Within GFN1-xTB (tight binding), GeSi3C3Sn (P3m1) is found to have a density of states within about 0.4 eV of the Fermi level of 0.126 states/eV per atom.

Within PBEsol, Zr5C2N3 (R-3m) is found to have an energy of formation of -1.59 eV/atom.

Within HSE06@PBE, a 2D sheet of Re3Se4Cl (P-1) (layer count 1) is found to have an electron affinity of 4.90 eV.

Within PBE0@PBE, CdZnSe2 (010) (Cm) (6.2 Å thick) is found to have an ionization energy of 6.80 eV.

A neutral Sn vacancy in PbSnO2 (P4mm) (32-atom cell, from the pure elements) was studied in rev-vdW-DF2, where its defect formation energy equals 3.40 eV.

AlInO3 (10-10) (P63/mmc) (8.5 Å thick) was studied in PBE (remark: doubtful: it includes the strain energy of another functional's geometry), where its surface energy equals 0.85 J/m2.

A neutral gallium vacancy defect in BaPtZnGa (R3m) (32-atom cell, μi = μi(pure element)) was studied in PBEsol (remark: doubtful), where its defect formation energy equals 1.80 eV.

Within PBE, W2Se3Te (P-3m1) is found to have a calculated widest gap near the Fermi level of 0.442 eV and a calculated gap between filled and empty levels of 0.442 eV.

Fe2Cu4PtNi (Amm2) was studied in LDA (remark: doubtful: it includes the strain energy of another functional's geometry), where its energy of formation equals 0.09 eV/atom.

Within r2SCAN, SrCaPBr (110) (P4/mmm) (6.1 Å thick) is found to have an ionization energy of 3.65 eV.

Within rev-vdW-DF2, neutral interstitial molybdenum in 2H-molybdenum(IV) selenide (24-atom supercell, Se-rich conditions) is found to have a defect formation energy of 5.11 eV.

SnSi2O6 (C2/c) was studied in PET-OMat-S (machine-learned potential), where its volume equals 12.6 Å³/atom.

A lithium substitutional on zinc in Mg2Cu3Zn (R-3m) (1 of 4 replaced) was studied in PET-OMat-S (machine-learned potential), where its substitution energy equals 0.44 eV.

Within PBE, the (111) surface plane of elemental silver (Ag) (12.0 Å thick) is found to have a work function of 4.49 eV. In experiments on the (111) surface of Ag (Fm-3m), the work function is 4.6 eV (fcc, (111) face, 300 K, UPS secondary electron cutoff).

Within PBEsol, a neutral bromine antisite on the iodine site in La2I3Br3 (P3) (24-atom cell, μi = μi(pure element)) is found to have a defect formation energy of -0.52 eV.

LaAgPbSb (P4/nmm) was studied in PBE, where its lattice constant a equals 4.667 Å and its lattice constant c equals 10.12 Å.

SnSi5 (P21/m) was studied in PET-MAD-S 1.6 (machine-learned potential), where its energy of formation equals 0.08 eV/atom.

Within r2SCAN+rVV10, the (11-20) surface of ThAl2 (P6/mmm) (8.8 Å film) is found to have a density of states within about 0.2 eV of the Fermi level of 0.744 states/eV per atom.

Within PBE, Sr4ZrSn3O12 (P4/m) (remark: doubtful) is found to have a hole mass (harmonic mean over directions) of 2.190 m_e.

A 2D sheet of germanium(II) oxide (GeO) (P4/nmm) (3 monolayers) was studied in GLLB-SC, where its hole mass (harmonic mean over directions) equals 2.430 m_e.

Within SevenNet-0 (machine-learned potential), Ba4Zr3PbO12 (Im-3m) is found to have a shear modulus (Hill average) of 77.82 GPa, a Young's modulus (Hill average) of 196.2 GPa, a highest zone-centre vibration of the computed cell of 721.9 cm⁻¹, an energy of mixing from BaZrO3 and BaPbO3 in the Pm-3m structure of 2.381 meV/atom, a Poisson's ratio (Hill average) of 0.260 and a longitudinal speed of sound in a polycrystal of 6.081 km/s.

Within PBEsol, NiRu3Si8 (Pm-3m) is found to have a density of 5.670 g/cm³, a mean distance to the nearest neighbour of 2.341 Å, a lattice constant a of 5.559 Å, a mean distance from Ni to its 8 nearest neighbours of 2.307 Å and a mean distance from Ru to its 8 nearest neighbours of 2.442 Å.

Within PBEsol, a neutral oxygen vacancy defect (4-fold site) in m-hafnium dioxide (24-atom supercell, Hf-rich conditions) (remark: doubtful: it includes the strain energy of another functional's geometry) is found to have a defect formation energy of 1.13 eV.

Bi substituting for Ge in GeSiO4 (C2) (1 in 6) was studied in PBE+D3(BJ), where its net spin moment of the cell equals 1 μB and its largest spin moment on one atom equals 0.240 μB.